Cd5Mg2Se7 (space group No. 160)
functional: PET-MAD-S 1.6 (machine-learned potential)
average volume per atom: 28.1 Å^3/atom

Cs2AgSiBr5Cl (space group No. 107)
functional: PET-OMAD-S (machine-learned potential)
average volume per atom: 29.5 Å^3/atom

MnCo2Pt8 (space group No. 12), biaxially strained by -1% in the (100) plane
functional: DFT (PBEsol)
average volume per atom: 14.0 Å^3/atom

BaAg2GeSSe3 (space group No. 8), ε_[100] = -0.75%, uniaxial
functional: hybrid DFT (HSE06)
average volume per atom: 26.2 Å^3/atom

orthorhombic Sr2Si (space group No. 62)
functional: DFT (r2SCAN)
average volume per atom: 33.4 Å^3/atom
lab value: volume = 33.35 Å³/atom (diffraction)

Mg4In3Ge (space group P4/mmm)
functional: DFT (r2SCAN)
average volume per atom: 21.6 Å^3/atom

C12H12N2O2 (space group No. 2), pressure: 3 GPa
functional: r2SCAN+rVV10
average volume per atom: 7.8 Å^3/atom

AuCuIn2Sn4 (space group P3m1)
functional: DFT (PBEsol)
average volume per atom: 24.1 Å^3/atom

In7GaP2As6 (space group Pmm2), +2% biaxial strain in the (001) plane
functional: GAM
average volume per atom: 29.6 Å^3/atom

Fe2Co3Pt4 (space group C2/m)
functional: SevenNet-0 (machine-learned potential)
average volume per atom: 13.4 Å^3/atom

SrZrPI (space group No. 160)
functional: DFT (PBEsol)
average volume per atom: 26.3 Å^3/atom

rock-salt CdO, biaxially strained by +1% in the (001) plane
functional: rev-vdW-DF2
average volume per atom: 13.5 Å^3/atom
lab value: unstrained CdO (Fm-3m): volume = 12.94 Å³/atom (diffraction)

MgTa4InC2 (space group No. 187)
functional: DFT (PBEsol)
average volume per atom: 15.4 Å^3/atom

Ag2ZnGeS2Se2 (space group No. 42)
functional: DFT (PBEsol)
average volume per atom: 22.5 Å^3/atom

C2H6Br5SeTa (space group No. 36)
functional: PET-OMAD-S+D3(BJ) (machine-learned potential)
average volume per atom: 18.0 Å^3/atom

In2CoAu3Sn3 (space group P3m1)
functional: DFT (PBEsol)
remark: not the ground state
average volume per atom: 22.3 Å^3/atom